Simulation summary

(10-10)-oriented rhombohedral ordered Si$_{0.5}$Ge$_{0.5}$ surface (space group R-3m), 5.7 Å slab, dangling bonds saturated with H by DFT (PBEsol) → theoretical direct gap E$_{g}$,dir 1.556 eV
tetragonal ordered Rb$_{1.5}$K$_{0.5}$HF (space group I4/mmm), neutral F vacancy, 32-site supercell, all Δμ = 0 relative to the elemental phases by revPBE+D3(BJ) (remark: doubtful: it includes the strain energy of another functional's geometry) → formation energy 6.70 eV
SrAuSi3 (space group I4mm), Pd substituting for Au, 1 in 5 by DFT (PBEsol) → cell length a 4.365 Å, c-axis length 9.901 Å, avg. dopant–NN distance (5 neighbors) 2.424 Å, relative variation of the volume per atom -0.819 %
Ga3PAsSb (space group Imm2), (100) surface, 6.2 Å film by MACE-MPA-0 (machine-learned potential) → specific surface energy 0.53 J/m^2
(100)-oriented orthorhombic ordered Ga$_{0.5}$Al$_{0.5}$N surface (space group Pmn2$_{1}$), d$_{slab}$ = 6.3 Å by DFT-LDA (remark: doubtful: it includes the strain energy of another functional's geometry) → specific surface energy 2.25 J/m^2
(100)-oriented tetragonal Ga$_{2}$InAsSb$_{2}$ surface (space group I-4m2), d$_{slab}$ = 11.0 Å by PBE+D3(BJ) (remark: doubtful: it includes the strain energy of another functional's geometry) → specific surface energy 0.48 J/m^2
testibiopalladite (PdSbTe) by PET-MAD-S 1.6 (machine-learned potential) → cell volume per atom 24.1 Å^3/atom; vs lab value: volume = 23.27 Å³/atom (diffraction)
(100)-oriented orthorhombic ordered In$_{0.5}$Al$_{0.5}$N surface (space group Pna2$_{1}$), d$_{slab}$ = 8.6 Å by PET-OMat-S (machine-learned potential) → specific surface energy 1.58 J/m^2